Simulation summary

1. CoPS₃ (cobalt thiophosphate) (C2/m): GGA-PBE spin magnetic moment of Co 0.79 Bohr magnetons [measured: ordered moment = 3.36 μB (monoclinic layered, single crystal, for Co, 4 K, single-crystal neutron diffraction)]
2. corundum-type Ti2O3 (R-3c): rVV10 shear modulus of a randomly oriented polycrystal 85.4 GPa, effective isotropic Young modulus Y 226 GPa, Poisson's ratio (polycrystalline average) 0.325, elastic stiffness c11 333 GPa, elastic stiffness c12 162 GPa, elastic stiffness c13 162 GPa [measured: shear modulus = 93.92 GPa (α-Al2O3 type, 300 K, Hill average of single-crystal constants, ultrasonic pulse), Poisson's ratio = 0.303 (α-Al2O3 type, 300 K, Hill average of single-crystal constants, ultrasonic pulse)]
3. MnGeP₂ (manganese germanium phosphide) (I4̄2d): r²SCAN unit cell dimension a 5.578 Å, c-axis length 10.585 Å
4. Tl₂Te (thallous telluride) (C2/c): SCAN enthalpy of formation -0.29 eV/atom [measured: formation enthalpy = -92 kJ/mol (298 K)]
5. alpha-trilithium nitride, geometry optimized with r2SCAN: r²SCANh calculated direct gap E_g^dir 2.27 eV
6. K₃CdB₅O₁₀ (P2₁/c): optB86b-vdW unit cell dimension a 7.520 Å, b 18.771 Å, c-axis length 8.380 Å, lattice parameter β 120.40 degrees
7. monoclinic TaNi₃: revPBE+D3 enthalpy of formation -0.38 eV/atom
8. scheelite calcium wolframate: PBE0 calculated direct gap E_g^dir 6.60 eV
9. TaCl₅ (tantalum(V) chloride) (C2/m): optB88-vdW unit cell dimension a 18.305 Å, b 17.818 Å, c-axis length 5.813 Å, lattice parameter β 90.49 degrees
10. Cs₂SnI₆ (dicesium tin hexaiodide) (Fm3̄m): PBE0 calculated energy gap 1.84 eV
11. orthorhombic perovskite sodium trifluoromanganate: OFR2 (remark: in its own antiferromagnetic order) net spin moment 0.00 Bohr magnetons per atom
12. cubic stannous telluride: GGA-PBE elastic stiffness c33 115 GPa, elastic stiffness c44 16.8 GPa, elastic stiffness c66 16.8 GPa [measured: C44 = 11.72 GPa (298 K)]
13. YNi₂B₂C (yttrium nickel borocarbide) (I4/mmm): revTPSS V/N 10.6 Å³/atom
14. SmAlO₃ (samarium monoaluminate) (Pnma): vdW-DF3-opt2 (remark: 4f levels left out) calculated energy gap 4.71 eV
15. CaO (burnt lime): RPBE elastic stiffness c33 175 GPa, elastic stiffness c44 73.6 GPa, elastic stiffness c66 73.6 GPa [measured: C44 = 80.6 GPa (298 K, quoted from Dragoo and Spain)]
16. LaNiO₂ (P4/mmm): revPBE+D3 spin magnetic moment of Ni 0.68 Bohr magnetons
17. LiFePO4 (Pnma): RPBE V/N 11.1 Å³/atom [measured: volume = 10.41 Å³/atom (293 K, diffraction)]
18. Mo2BC (Cmcm): r²SCAN+D3 elastic stiffness c33 603 GPa, elastic stiffness c44 184 GPa, elastic stiffness c66 189 GPa
19. Fe3P (I-4): rVV10 spin magnetic moment of Fe 2.15 Bohr magnetons [measured: ordered moment = 1.83 μB (for Fe, neutron diffraction)]
20. Na₂In₂GeS₆ (Cc): SCAN V/N 25.4 Å³/atom [measured: volume = 25.07 Å³/atom (293 K, diffraction)]
21. beryllonite (sodium beryllium phosphate): B3LYP V/N 11.0 Å³/atom [measured: volume = 10.65 Å³/atom (diffraction)]
22. spinel cadmium dichromium tetraoxide: PBE+D3 calculated direct gap E_g^dir 1.48 eV
23. CdI2-type cobaltous bromide: LAK (remark: in its own antiferromagnetic order) net spin moment 0.00 Bohr magnetons per atom
24. BiPS₄ (bismuth tetrathiophosphate) (Ibca): vdW-DF3-opt2 V/N 23.5 Å³/atom [measured: volume = 24.13 Å³/atom (diffraction)]